First-principles data

According to PBEsol+D4, Se (space group P3121) (remark: doubtful: the gap is so narrow that the bands may be inverted) has a CBM effective mass of 0.05 m0.
At the Stillinger-Weber (force field) level, Cd2ZnSeTe2 (space group P3m1) shows a volume of 30.0 A^3/atom.
According to DFT-PBEsol, Li4NCl (space group R-3m) (-3% biaxial strain in the (0001) plane, other dimensions held) has a low-frequency dielectric constant of 8.6.
According to GW (G0W0@PBE), ordered Sn0.5Si0.5O2 (space group Cmmm) (-1% uniaxial strain along [001]) has a calculated Eg (direct) of 3.759 eV.
At the DFT-PBEsol level, LaRu2Ge2 (space group I4/mmm) (+1% biaxial strain in the (110) plane) shows a volume of 18.6 A^3/atom.
At the DFT-PBE level, TlInP2 (space group R3m) (+2% biaxial strain in the (11-20) plane) shows a lowest optical-branch frequency at the BZ center (negative for an imaginary mode) of 44.75 cm^-1.
According to DFT (r2SCAN), NaMgBO3 (space group C2/c) has an enthalpy of formation of -2.62 eV atom⁻¹.
At the DFT (LDA) level, BaFe2TiO6 (space group R3) shows a largest single-site spin moment (m_max) of 3.414 Bohr magnetons.
Measurements on Pt3Fe (Pm-3m) find an ordered moment of 3.3 μB (Cu3Au type, for Fe, atomically ordered, neutron diffraction). According to SCAN, L12 Pt3Fe (remark: not the ground state) has a near-Fermi-level density of states (DOS, window half-width ≈ 0.2 eV) of 0.807 states/eV per atom, a mean magnitude of the group velocity on the Fermi surface of 4.171 10⁵ m/s, a spin polarisation of the electronic states near the Fermi level of -17.15 % and a largest single-site spin moment (m_max) of 3.535 Bohr magnetons.
At the DFT (r2SCAN) level, La2ZrN2S2 (space group P-6m2) shows a mh* (harmonic average over directions) of 0.340 m0.
At the DFT-PBE level, half-Heusler TiPtGe (space group F-43m) shows a CBM effective mass of 0.56 m0.
According to DFT-PBEsol, Hf2TiGeO8 (space group P2) has an enthalpy of formation of -3.01 eV atom⁻¹.
At the DFT-PBEsol level, AlNbO4 (space group Imm2) (+2% biaxial strain in the (001) plane) (remark: doubtful) shows a CBM effective mass of 1.39 m0.
According to DFT (LDA), an isolated sheet of PtZrTiS6 (on the lattice of HfZrTiS6) has a mh* (harmonic average over directions) of 0.426 m0.
At the vdW-DF-cx level, monoclinic HfO2 (+4.5% biaxial strain in the (001) plane, other dimensions held) shows a CBM effective mass of 1.38 m0.
At the DFT-PBE level, LiNiVO4 (space group Cmcm) shows a maximum first-shell V–neighbour separation r_max of 1.777 Å.
At the DFT-PBEsol level, Al2O3 (space group R-3) (-1% uniaxial strain along [0001]) shows a strain energy of 1.011 meV/atom and a uniaxial stress (tension positive) of -3.236 GPa.
According to PW91, Rb4PtPdF12 (space group R-3m) (at 6 GPa) has a CBM effective mass of 3.27 m0.
In experiments on Mg2LaCu9 (P63/mmc), a = 5.073 Å (TbCu9Mg2 type). According to DFT (LDA), Mg2LaCu9 (space group P63/mmc) has a crystal density of 7.510 g/cc, a mean nearest-neighbour (NN) spacing of 2.522 Å, a unit-cell edge length a of 4.955 Å, a cell length c of 15.80 Å and a mean bond length between the La site and its 20 nearest neighbours of 3.123 Å.
According to RPBE, WCrO4 (space group Cmmm) (+1.5% uniaxial strain along [001]) has a magnetic moment per atom of 0.00 μB/atom.
At the HSE06@PBE level, a sheet of Sn3GeO4 shows a valence band maximum below the vacuum level of 6.07 eV.
At the DFT-PBEsol level, IrSbSe (space group Pca21) shows a calculated Eg (direct) of 1.223 eV.
According to DFT-PBEsol, LiC (space group P63/mmc) has a near-Fermi-level density of states (DOS, window half-width ≈ 0.2 eV) of 0.445 states/eV per atom and a relative energy vs. the Immm polymorph of 2073 meV/atom.
At the DFT (r2SCAN) level, ZrNb2N3 (space group P-62m) (on the lattice of TaNb2N3) shows a near-Fermi-level density of states (DOS, window half-width ≈ 0.4 eV) of 0.318 states/eV per atom.
At the WC level, Ta2TiC2 (space group R-3m) (on the lattice of Ta2VC2) shows an electronic DOS g(EF) of 0.219 states/eV per atom.
When unstrained BAs (F-43m) is measured, the volume is 13.63 Å³/atom (diffraction). At the DFT (LDA) level, BAs (space group P63/mmc) (+4.5% uniaxial strain along [11-20]) shows a volume of 18.2 A^3/atom.
At the GW (G0W0@PBE) level, Cs2RbI3 (space group I4/mmm) shows a calculated band gap of 6.07 eV.
According to DFT-PBEsol, ZrSiC2 (space group R3m) (-0.8% uniaxial strain along [0001]) has a mh* (harmonic average over directions) of 0.775 m0, a strain energy of 0.843 meV/atom and a uniaxial stress (tension positive) of -2.503 GPa.
At the DFT (LDA) level, SrLiSn (space group P63/mmc) (+1.5% biaxial strain in the (0001) plane, other dimensions held) (remark: doubtful) shows a near-Fermi-level density of states (DOS, window half-width ≈ 0.4 eV) of 0.218 states/eV per atom.
When MnCO3 (R-3c) is measured, the ordered moment is 5 μB (calcite, for Mn). At the DFT (LDA) level, rhodochrosite (MnCO3) (remark: not the ground state) shows a largest single-site spin moment (m_max) of 4.822 Bohr magnetons.
At the revPBE+SOC level, a sheet of SbP (+3% biaxial strain in its plane) shows a calculated band gap of 0.29 eV.
At the PET-OMat-S (machine-learned potential) level, ordered In0.5Ga0.25Al0.25Sb (space group Pm) shows an enthalpy of formation of -0.12 eV atom⁻¹.